First-principles data

With SCAN+rVV10, we obtain for pyrite-type SiN₂ (under biaxial strain of +2.4% in the (001) plane) an average volume per atom of 7.6 Å³ per atom. With PET-OMAD-S (machine-learned potential), we obtain for Al1 Ga4 N8 Sc1 Y2 (#38) (-1% uniaxial deformation along [001]) an average volume per atom of 13.0 Å³ per atom. With DFT-LDA, we obtain for Mn2AlB2 MAB phase (Cmmm) (spins up-up-down) a magnetic moment per atom of 0.00 Bohr magnetons per atom. Calculations on C6H12Te2 (P-1) (on the lattice of C6H12Se2) with rVV10 yield an average electron effective mass of 1.59 mₑ. Calculations on the hafnium tin selenide HfSnSe₄ (#164) with optB88-vdW (remark: without LO-TO splitting) yield a highest optical phonon frequency at Γ of 245 cm⁻¹. With DFT (PBEsol), we obtain for ZrTa₂Fe₃ intermetallic (#123) (under biaxial strain of -1.2% in the (001) plane) a magnetic moment per atom of 0.31 Bohr magnetons per atom. With DFT (r2SCAN), we obtain for the tantalum tungsten vanadium carbide TaWV₂C₄ (#12) a volumetric mass density of 10.80 g/cm^3, a mean nearest-neighbor separation of 2.096 Å, a length of lattice vector a of 9.996 Å, a cell length b of 3.034 Å, a lattice parameter c of 5.295 Å and a lattice angle β of the conventional cell of 99.85 deg. Calculations on MnP-type IrSi (+4.5% uniaxial deformation along [010]) with DFT (PBEsol) yield an average volume per atom of 14.2 Å³ per atom. As measured, unstrained IrSi (Pnma) has a volume of 13.99 Å³/atom (diffraction). Calculations on rocksalt InAs (#225) (P = 3 GPa) with hybrid DFT (HSE06) yield an electronic DOS in a window of about ±0.2 eV centered on the Fermi energy of 0.438 states/eV per atom and a Fermi velocity averaged over the Fermi surface of 9.807 10⁵ m/s. With DFT (PBEsol), we obtain for WMnGaC (P-6m2) a volumetric mass density of 11.13 g/cm^3, a mean nearest-neighbor separation of 2.169 Å, a length of lattice vector a of 2.969 Å, a lattice parameter c of 12.53 Å and a W-site bond length averaged over the 3 nearest neighbours of 2.121 Å. With r2SCAN+SOC, we obtain for Al2 Au3 Ga1 Hf3 Zn3 (#2) an electronic DOS in a window of about ±0.4 eV centered on the Fermi energy of 0.418 states/eV per atom. Calculations on the tin gallium bromide SnGaBr₅ (#71) with hybrid DFT (HSE06) yield a calculated lowest direct band-gap energy E_dir of 1.988 eV. Calculations on MgLi₈ intermetallic (#139) with hybrid DFT (HSE06) yield a heat of formation of -0.02 eV atom⁻¹. With r2SCAN+D3(BJ), we obtain for Pt2 S6 Se1 Te1 V2 (#1) a heat of formation of -0.70 eV atom⁻¹. With DFT (r2SCAN), we obtain for Cu2FeGeSe4 (Pmn21) (remark: not the ground state) a volumetric mass density of 5.463 g/cm^3, a mean nearest-neighbor separation of 2.404 Å, a length of lattice vector a of 7.893 Å, a cell length b of 6.770 Å, a lattice parameter c of 6.501 Å and a Fe-site bond length averaged over the 4 nearest neighbours of 2.441 Å. In experiments on Cu2FeGeSe4 (tetragonal, I-42m), the density is 5.47 g/cm³ (calculated from X-ray cell). Calculations on ZrTi3O8 (Pm) (+1.2% uniaxial strain along [010]) with DFT (r2SCAN) (remark: doubtful) yield an average electron effective mass of 3.96 mₑ.